In experiments on LuFe2 (Fd-3m), the saturation moment per atom is 1 μB (upper end of the range 2.85-3.00 quoted from two earlier measurements). We ran optB88-vdW on C15 LuFe₂ in Fd-3m, No. 227 and found that its net magnetic moment μ is 0.97 μ_B/atom.

We ran HSEsol on Sc₂Al in P6₃/mmc, No. 194 and found that its net magnetic moment μ is 0.20 μ_B/atom.

We ran revPBE+D3 on cubic Laves phase TaCo₂ and found that its net magnetic moment μ is 0.20 μ_B/atom.

When 2-MnP4 in P-1 is calculated with PBE+D3, the net magnetic moment μ is 0.00 μ_B/atom.

When KYbW2O8 in C2/c is calculated with MS2, the net magnetic moment μ is 0.08 μ_B/atom.

We ran BEEF-vdW on LaVI₅O₁₆ in P2₁/c, No. 14 and found that its net magnetic moment μ is 0.04 μ_B/atom.

Experiment gives Tb3Fe5O12 (Ia-3d) a saturation moment per atom of 0.91 μB (garnet, saturation moment at 0 K). We ran optB86b-vdW on Tb3Fe5O12 in Ia-3d (remark: 4f moments left out) and found that its net magnetic moment μ is 0.25 μ_B/atom.

We ran BEEF-vdW on chromium(II) orthosilicate in Fddd, No. 70 (remark: in its own antiferromagnetic order) and found that its net magnetic moment μ is 0.00 μ_B/atom.

When rocksalt titanium nitride in Fm-3m, No. 225 is calculated with PBE+D3, the net magnetic moment μ is 0.00 μ_B/atom.

When LaOs2 in P63/mmc is calculated with PBE0, the net magnetic moment μ is 0.00 μ_B/atom.

When rocksalt uranium monoxide is calculated with optB86b-vdW, the net magnetic moment μ is 0.95 μ_B/atom.

When A15 Ti₃Au is calculated with LAK, the net magnetic moment μ is 0.00 μ_B/atom.

When cerium tritelluride in Cmcm, No. 63 is calculated with AM05 (remark: in its own antiferromagnetic order), the net magnetic moment μ is 0.00 μ_B/atom.

We ran optB86b-vdW on tolbachite (copper(II) chloride) (remark: in its own antiferromagnetic order) and found that its net magnetic moment μ is 0.00 μ_B/atom.

When EuCdGeSe₄ in Ama2, No. 40 is calculated with rVV10 (remark: in its own antiferromagnetic order), the net magnetic moment μ is 0.00 μ_B/atom.

In the lab, Nd3Ni13B2 (phase not stated) shows a saturation moment per atom of 0.381 μB (4.2 K, at 9 T). When Nd₃Ni₁₃B₂ in P6/mmm, No. 191 is calculated with r²SCAN0 (remark: 4f moments left out), the net magnetic moment μ is 0.02 μ_B/atom.

Measurements on ZnCr2S4 (Fd-3m) find a saturation moment per atom of 0.8571 μB (single crystal, in a saturating field, 1.5 K, pulsed-field magnetisation). When kalininite (zinc thiochromite) is calculated with B3LYP, the net magnetic moment μ is 0.86 μ_B/atom.

When orthorhombic europium(III) fluoride is calculated with vdW-DF-cx, the net magnetic moment μ is 1.50 μ_B/atom.

When ErFeO₃ orthoferrite is calculated with PBEsol (remark: in its own antiferromagnetic order; 4f moments left out), the net magnetic moment μ is 0.00 μ_B/atom.

We ran vdW-DF-cx on half-Heusler GdPdBi (remark: in its own antiferromagnetic order) and found that its net magnetic moment μ is 0.00 μ_B/atom.

When perovskite potassium copper fluoride in I4/mcm, No. 140 is calculated with HSE06 (remark: in its own antiferromagnetic order), the net magnetic moment μ is 0.00 μ_B/atom.

We ran HSE06+D3 on chromium gallium carbide in P6₃/mmc, No. 194 (remark: in its own antiferromagnetic order) and found that its net magnetic moment μ is 0.00 μ_B/atom.

When CsOs2O6 in Fd-3m is calculated with PBE+D3, the net magnetic moment μ is 0.00 μ_B/atom.

When CdI2-type titanium dichloride in P-3m1, No. 164 is calculated with r²SCAN+D3 (remark: in its own antiferromagnetic order), the net magnetic moment μ is 0.00 μ_B/atom.

When alpha-calcium is calculated with LAK, the net magnetic moment μ is 0.00 μ_B/atom.

When CoGa₃ in P4₂/mnm, No. 136 is calculated with vdW-DF-cx, the net magnetic moment μ is 0.00 μ_B/atom.

We ran PBE0 on Na₂MnGe₂Se₆ in I4/mcm, No. 140 (remark: in its own antiferromagnetic order) and found that its net magnetic moment μ is 0.00 μ_B/atom.

We ran r²SCAN+D4 on C14 ScMn₂ and found that its net magnetic moment μ is 0.02 μ_B/atom.

We ran r²SCAN+rVV10 on MoOCl2 in C2/m (remark: in its own antiferromagnetic order) and found that its net magnetic moment μ is 0.00 μ_B/atom.

When B2 cobalt aluminide in Pm-3m, No. 221 is calculated with revPBE, the net magnetic moment μ is 0.00 μ_B/atom.

As measured, SmRh2 (Fd-3m) has a saturation moment per atom of 0.177 μB (cubic Laves). When SmRh₂ in Fd-3m, No. 227 is calculated with r²SCAN+D3 (remark: 4f moments left out), the net magnetic moment μ is 0.00 μ_B/atom.

When GdN (Fm-3m) is measured, the saturation moment per atom is 3.3 μB (0 K). When GdN in Fm-3m is calculated with PBEsol, the net magnetic moment μ is 3.50 μ_B/atom.